crystal; symmetry; method; volume [Å³ per atom]; measured
tetragonal Ca2Y3Au4; I4/mmm; r²SCAN+rVV10; 24.8; -
tetragonal CaPd6Bi; I4/mmm; DFT (r2SCAN); 17.2; -
TmN; Fm-3m; DFT (r2SCAN); 13.7; volume = 13.90 Å³/atom (diffraction)
tetragonal K2PtF6; P42/m; r²SCAN+rVV10; 17.0; K2PtF6 (P-3m1): volume = 14.81 Å³/atom (diffraction)
rhombohedral Cs3Br2; R-3m; vdW-DF3-opt2; 58.2; -
orthorhombic Ba3Al2Ge2; Immm; DFT (r2SCAN); 32.1; -
cubic YMgNi4; F-43m; DFT (r2SCAN); 13.9; -
tetragonal Ca2Al6O11; P42/mnm; DFT (r2SCAN); 9.3; -
vaterite-type TmBO3; C2/c; DFT (r2SCAN); 10.4; TmBO3 (P63/mcm): volume = 10.88 Å³/atom (diffraction)
Gd2O2ClF; Amm2; DFT (r2SCAN); 15.9; -
orthorhombic Tl2Cu2GeS4; Pccm; HSE06+D3; 20.4; -
orthorhombic YCoSi2; Cmcm; DFT (r2SCAN); 16.1; -
trigonal K2Pd4In3; P-3m1; r²SCAN+rVV10; 26.9; -
ZrNi4In; F-43m; DFT (r2SCAN); 13.5; -
Mg3Pd2Pt; Cmmm; DFT (r2SCAN); 15.6; -
hexagonal RaPtP; P-6m2; DFT (r2SCAN); 25.5; -
orthorhombic SmPdAu2; Pmmn; DFT (r2SCAN); 19.5; -
monoclinic LuTeBr; C2/m; r²SCAN+D4; 34.2; -
tetragonal Ho2RuPt; I4/mmm; DFT (r2SCAN); 19.7; -
tetragonal ZrGeSb; I4/mmm; r²SCAN+rVV10; 21.0; -
orthorhombic ZrPdGe; Pnma; r²SCAN+rVV10; 17.0; -
orthorhombic La2Au; Pnma; DFT (r2SCAN); 30.6; -
orthorhombic Th2GeSi3; Imm2; r²SCAN+rVV10; 20.9; -
Rb2Pd(NO2)2Cl2; Cmce; hybrid DFT (HSE06); 21.9; volume = 20.71 Å³/atom (diffraction)
tetragonal SmNiPdP2; I-4m2; DFT (r2SCAN); 15.6; -
monoclinic Na3TaO4; C2/c; DFT (r2SCAN); 12.0; -
orthorhombic BaRhPb; Pnma; DFT-PBE; 27.4; -
hcp Zn; P63/mmc; DFT (r2SCAN); 14.3; volume = 15.21 Å³/atom (diffraction)
trigonal PbICl; P-3m1; r²SCAN+rVV10; 36.1; -
hexagonal ZrReGe; P-62m; DFT (r2SCAN); 16.7; -
cubic Ba2MnFeO6; Fm-3m; r²SCAN+U; 12.5; -
triclinic TaS2Br2; P-1; HSE06+D3; 23.1; -